DFT results

Formula	Symmetry	Case	experimental value	Method	Formation energy per atom [eV/atom]
ScNiSn	Pnma, No. 62	-	-	r2SCAN	-0.65
Nb3SeI7	P3m1, No. 156	-	-	r2SCAN+rVV10	-0.74
CaZn2.5Pt2.5	P6/mmm, No. 191	random-alloy phase	-	r2SCAN	-0.69
La0.25Sr0.75Pd2Ge2	I4/mmm	random alloy	-	r2SCAN	-0.77
Ti2AlC0.75N0.25	P63/mmc	random alloy	-	r2SCAN	-0.93
Ga8BiAs7	F-43m, No. 216	-	-	r2SCAN	-0.36
YGe0.75Co0.25	Cmcm, No. 63	random-alloy phase	-	r2SCAN	-0.74
stannite-type CZGSe	-	-	-	r2SCAN	-0.43
wurtzite zinc sulphide	P63mc, No. 186	-	ZnS (F-43m): formation enthalpy = -206.1 kJ/mol	r2SCAN	-0.98
La0.375Bi0.625VO4	I41/amd, No. 141	random-alloy phase	-	r2SCAN	-2.55
Cu2CdIn2Se5	Cm, No. 8	-	-	r2SCAN+rVV10	-0.56
CdSi(As0.25P0.75)2	I-42d, No. 122	random-alloy phase	-	r2SCAN	-0.27